Simulation summary

According to HSE06@PBE, trigonal selenium (#154) (+2% [0001] uniaxial strain, lateral dimensions fixed) has a theoretical electronic band gap of 0.8 eV. When unstrained Se (P3121) is measured, the band gap is 1.74 eV. At the HSE06@PBE level, Tl2CO3 (C2/m) shows a theoretical electronic band gap of 3.7 eV. According to HSE06@PBE, 3R-MoSSe (R3m) has a theoretical electronic band gap of 1.1 eV. Experimentally, MoSSe (Janus 1H monolayer, P3m1) has an optical gap of 1.75 eV (monolayer, 77 K, photoluminescence). At the optB88-vdW level, orthorhombic Bi2La (#64) (ε_biax = +2% in the (010) plane) shows a theoretical electronic band gap of 0.0 eV. According to HSE06, zinc-blende aluminum nitride has a theoretical electronic band gap of 4.6 eV. Experimentally, it has a band gap of 5.4 eV (zincblende, indirect). According to PBEsol+D3(BJ), triclinic AlGaIn2N4 (#1) (ordered, space group P1, 56% unlike pairs) has a theoretical electronic band gap of 0.7 eV. According to HSE06, cubic perovskite lead metastannate (#221) (at 3 GPa) has a theoretical electronic band gap of 3.0 eV. When PbSnO3 (Fd-3m) at ambient pressure is measured, the band gap is 2.8 eV (powder, UV-vis diffuse reflectance). At the GW (G0W0 from PBE) level, Be4Se3S (P-43m) (-3% biaxial strain in the (111) plane, other dimensions held) shows a theoretical electronic band gap of 3.4 eV. At the PBE level, orthorhombic ordered PbS0.5Se0.5 (#25) shows a theoretical electronic band gap of 0.5 eV. Experiment gives PbS0.5Se0.5 (alloy, Fm-3m) a band gap of 0.33 eV (300 K). At the PBE level, cubic Hf2SrBaO6 (#225) (remark: doubtful: the cell's symmetry or starting geometry may have kept it from a lower structure) shows a theoretical electronic band gap of 3.6 eV. According to PBEsol+D3(BJ), 6H-SiC (P63mc) (+1.5% biaxial strain in the (0001) plane, other dimensions held) has a theoretical electronic band gap of 1.9 eV. As measured, unstrained SiC (6H, P63mc) has a band gap of 3.0 eV (300 K, indirect). At the HSE06 level, WMoSe2Te2 (P3m1) shows a theoretical electronic band gap of 0.8 eV. According to HSEsol, rhombohedral TaLi7O6 (#146) has a theoretical electronic band gap of 6.0 eV. According to PBE, α-tungsten diphosphide (at 6 GPa) has a theoretical electronic band gap of 0.0 eV. Experiment gives WP2 (Cmc21) at ambient pressure a band gap of 0 eV (a metal, no gap). At the AM05 level, monoclinic V2CrNbTa2C4 (#6) (keeping the Ta2HfNbV2C4 lattice) shows a theoretical electronic band gap of 0.0 eV. According to r2SCAN, orthorhombic GaNi2Sb (#31) ((001) plane strained biaxially by +3.6%, remaining dimensions unchanged) has a theoretical electronic band gap of 0.0 eV.